[RPA@r2SCAN] monoclinic CoGe (C2/m) (remark: doubtful: it includes the strain energy of another functional's geometry): formation energy = -0.11 eV per atom
[SevenNet-l3i5 (machine-learned potential)] Al5AgNi2 (Imm2): formation energy = -0.24 eV per atom
[mBJ] Be4MgTe5 (I-4m2): onset of strong absorption (10 per μm) = 4.090 eV, reflectance at 589 nm = 20.65 %, refractive index at 589 nm = 2.666, extinction coefficient at 589 nm = 0.000, refractive index at 193 nm = 1.726, extinction coefficient at 193 nm = 2.961
[WC] Ti2LaBaN5 (P4/mmm): volume = 14.0 Å³ per atom
[MS-PBEl] Co4Sc5Sb (P4/mmm), spins ferromagnetic (remark: doubtful: it includes the strain energy of another functional's geometry): formation energy = -0.38 eV per atom
[r2SCAN+D3(BJ)] C6H2Ga2Cl2O4 (P-1): density = 2.819 g/cm³, mean distance to the nearest neighbour = 1.438 Å, lattice constant a = 4.734 Å, lattice constant b = 6.140 Å, lattice constant c = 7.476 Å, mean distance from the Ga site to its 2 nearest neighbours = 1.926 Å
[MACE-MPA-0 (machine-learned potential)] ScPt2Zn2 (P4/mmm): shear modulus (Hill average) = 30.55 GPa, Young's modulus (Hill average) = 83.94 GPa, elastic constant C11 = 134.7 GPa, elastic constant C12 = 78.87 GPa, elastic constant C13 = 113.1 GPa, elastic constant C33 = 165.1 GPa
[BEEF-vdW] Pb5Cu (P4/mmm): volume = 29.6 Å³ per atom
[r²SCAN] CoNbSi (Imma): formation energy = -0.61 eV per atom
[r²SCAN] GeO2 (P6_3/mmc): electron effective mass = 0.34 electron masses
[PET-OMat-S (machine-learned potential)] WMn2GaB4 (Pmmm): bulk modulus = 214 GPa
[rev-vdW-DF2] SrPbBi4O8 (Cm): computed band gap = 1.92 eV
[r²SCAN] Fe2CoAl2Ga2 (Fmmm), -3% biaxial strain in the (001) plane: density of states within about 0.2 eV of the Fermi level = 0.368 states/eV per atom, energy relative to the unstrained cell = 30.55 meV/atom, mean in-plane stress, positive in tension = -13.41 GPa
[vdW-DF3-opt1] β-InSe (P6_3/mmc), +1.12% shear strain between [11-20] and [1-100]: computed smallest direct gap = 0.411 eV; vs experiment: InSe (P63/mmc): band gap 1.34 eV (as the energy of the lowest free exciton, at 17 K, by optical absorption, on a single crystal)
[PET-OMat-S (machine-learned potential)] Ga5N2P3 (R3m): elastic constant C44 = 50.14 GPa, Poisson's ratio (Hill average) = 0.253, Vickers hardness (empirical estimate) = 8.124 GPa, longitudinal speed of sound in a polycrystal = 5.968 km/s, transverse speed of sound in a polycrystal = 3.431 km/s, elastic Debye temperature = 440.7 K
[PET-OMat-S (machine-learned potential)] PtIrFe6Ti8 (I4/mmm): lowest optical phonon at the zone centre (negative if imaginary) = 60.18 cm⁻¹